Computed values

compound  symmetry  case  functional  remark  volume [Å³ per atom]  lab value
tetragonal Cu<sub>3</sub>Au<sub>5</sub>  I4mm  4 GPa  HSE06 hybrid DFT  -  15  -
TiSe2  P63/mmc  -  r2SCAN+D3(BJ)  -  22  TiSe2 (P-3m1): volume = 21.80 Å³/atom (diffraction)
hexagonal Ga<sub>2</sub>V  P6<sub>2</sub>22  -  DFT (PBEsol)  -  15  -
TiWAl10  P312  +0.5% biaxial strain in the (0001) plane  EAM (force field)  -  17  -
hexagonal ZrN  P-62m  -  r2SCAN meta-GGA  -  13  ZrN (Fm-3m): volume = 11.99 Å³/atom (diffraction)
tetragonal AlInTi<sub>2</sub>  P4/mmm  -  r2SCAN meta-GGA  -  17  -
tetragonal Pt<sub>3</sub>Rh<sub>5</sub>  I-4m2  -  r2SCAN meta-GGA  -  14  -
rhombohedral ReB<sub>3</sub>  R-3m  -  SevenNet-0 (machine-learned potential)  doubtful: it relaxed to a cell whose proportions differ from the given one's by over 8%  10  -
cubic Ni<sub>7</sub>Co  Fm-3m  -  MEAM (force field)  -  11  -
triclinic NbMn<sub>2</sub>CaO<sub>6</sub>  P1  -  CHGNet 0.3.0 (machine-learned potential)  -  12  -
orthorhombic AgPd<sub>3</sub>Fe  Cmcm  -  EAM (force field)  -  15  -
trigonal Al<sub>3</sub>CoNi<sub>2</sub>  P3m1  -  DFT (PBEsol)  -  12  -
triclinic Pb<sub>4</sub>Sr<sub>2</sub>O<sub>4</sub>BrCl<sub>3</sub>  P1  -1% (001) biaxial strain  rev-vdW-DF2  -  24  -
Si5Ge6C  P3m1  -0.75% uniaxial strain along [0001]  DFT (PBEsol)  -  20  -
hexagonal CoPd<sub>3</sub>  P6<sub>3</sub>/mmc  -0.75% (0001) biaxial strain  DFT (PBEsol)  -  14  -
cubic RuTi<sub>3</sub>  Fm-3m  -  DFT (PBEsol)  -  15  -
B4NP2Sb  Pm  -  DFT (PBEsol)  -  12  -
Cu2SiSe3  Cc  -  DFT (PBEsol)  -  20  -
ferroelectric TaLiO<sub>3</sub>  R3c  -  PET-OMAD-S (machine-learned potential)  -  10  volume = 10.56 Å³/atom (diffraction)
tetragonal Al<sub>3</sub>FeRu<sub>4</sub>  P4/mmm  -  r2SCAN meta-GGA  -  13  -
orthorhombic RbTe  Pbam  uniaxial [100] strain of +0.8%  DFT (PBEsol)  -  38  -
hexagonal Pb<sub>2</sub>NiPdLa<sub>2</sub>  P-6m2  -  r2SCAN meta-GGA  -  25  -
γ-AlTi  -  -  DFT (PBEsol)  -  16  -
orthorhombic Ni<sub>3</sub>Ta  Pmmn  -1% (001) biaxial strain  r2SCAN meta-GGA  -  12  unstrained Ni3Ta (Pmmn): volume = 12.22 Å³/atom (diffraction)